LDA gives MgTaIr2 (space group Fm-3m) a volume of 15 Å^3/atom. MS-B86bl predicts that As<sub>2</sub>SSc<sub>3</sub> (space group #71) (at 5 GPa) has a volume of 19 Å^3/atom. HSE06 predicts that Ca<sub>2</sub>Ir (space group #225) has a volume of 27 Å^3/atom. SG4 gives ordered SrSe<sub>0.5</sub>Te<sub>0.5</sub> (space group #160) a volume of 33 Å^3/atom. PBEsol gives ordered MgS<sub>0.25</sub>Te<sub>0.75</sub> (space group #38) a volume of 30 Å^3/atom. MACE-MPA-0 (machine-learned potential) gives TaTi2N3 (space group P63mc) a volume of 12 Å^3/atom. PET-OMAD-S (machine-learned potential) gives SSc<sub>3</sub>Zn (space group #221) a volume of 21 Å^3/atom. MS0 gives C<sub>5</sub>Sn<sub>3</sub> (space group #215) a volume of 13 Å^3/atom. r²SCAN+D4 predicts that ORb<sub>4</sub>Se (space group #123) has a volume of 34 Å^3/atom. PBEsol gives CaSbSn<sub>2</sub> (space group #123) a volume of 26 Å^3/atom. EAM (force field) gives Au (gold) (uniaxial strain ∥ [110]: +1%) a volume of 18 Å^3/atom. When unstrained Au (Fm-3m) is measured, the volume is 16.88 Å³/atom (293 K, diffraction). rev-vdW-DF2 gives BiIn<sub>2</sub>O<sub>6</sub>Sb (space group #31) a volume of 14 Å^3/atom. PET-OMAD-S (machine-learned potential) gives MoV<sub>4</sub> (space group #166) (at 12 GPa) a volume of 13 Å^3/atom. vdW-DF2 predicts that CuGe2Bi3 (space group Imm2) has a volume of 36 Å^3/atom. HSE06 gives LaNaOS (space group P4/nmm) a volume of 20 Å^3/atom. MACE-MPA-0 (machine-learned potential) gives As<sub>2</sub>HgSn (space group #122) a volume of 30 Å^3/atom. r2SCAN gives ordered NaIn<sub>0.5</sub>Ga<sub>0.5</sub>H<sub>2</sub> (space group #38) a volume of 16 Å^3/atom. r²SCAN-L gives NbRhSb (space group F-43m) a volume of 20 Å^3/atom. vdW-DF3-opt2 gives BeTe (beryllium telluride) (space group #216) (uniaxial strain ∥ [001]: +1%) a volume of 22 Å^3/atom. HISS gives Al2B3As3Sb2 (space group Imm2) a volume of 19 Å^3/atom. LDA gives LuSc3S4F4 (space group I4mm) (+2.25% biaxial strain in the (110) plane) a volume of 14 Å^3/atom. vdW-DF3-opt2 gives HfO<sub>3</sub>Zn (space group #161) a volume of 12 Å^3/atom. rSCAN gives Al<sub>3</sub>Rh<sub>2</sub>Ti (space group #123) a volume of 14 Å^3/atom. r2SCAN predicts that TeO<sub>3</sub> (tellurium(VI) oxide) (space group #167) ((10-10) plane strained biaxially by -1.6%) has a volume of 11 Å^3/atom. Measurements on unstrained TeO3 (R-3c) find a volume of 11.35 Å³/atom (diffraction). WC gives orthorhombic ferrous disulfide ((001) plane strained biaxially by +0.75%) a volume of 13 Å^3/atom. Measurements on unstrained FeS2 (Pnnm) find a volume of 13.61 Å³/atom (diffraction). PBEsol gives Ba2SnGe (space group Amm2) (+2.25% biaxial strain in the (001) plane) a volume of 36 Å^3/atom. r2SCAN gives vacancy-ordered double perovskite rubidium hexabromotitanate(IV) a volume of 33 Å^3/atom. PET-OMAD-S (machine-learned potential) predicts that Mg<sub>2</sub>PdTi<sub>2</sub> (space group #139) has a volume of 18 Å^3/atom. vdW-DF-cx predicts that B2 barium monotelluride ((001) plane strained biaxially by -1.5%) has a volume of 36 Å^3/atom. In experiments on unstrained BaTe (Fm-3m), the volume is 42.62 Å³/atom (diffraction). r2SCAN predicts that HfO<sub>8</sub>SiTi<sub>2</sub> (space group #35) has a volume of 10 Å^3/atom. r2SCAN predicts that Ag2LuGaSe4 (space group I-4) has a volume of 27 Å^3/atom. PBEsol gives LiNbO<sub>6</sub>Sc<sub>2</sub> (space group #146) ((0001) plane strained biaxially by +4.5%) a volume of 12 Å^3/atom.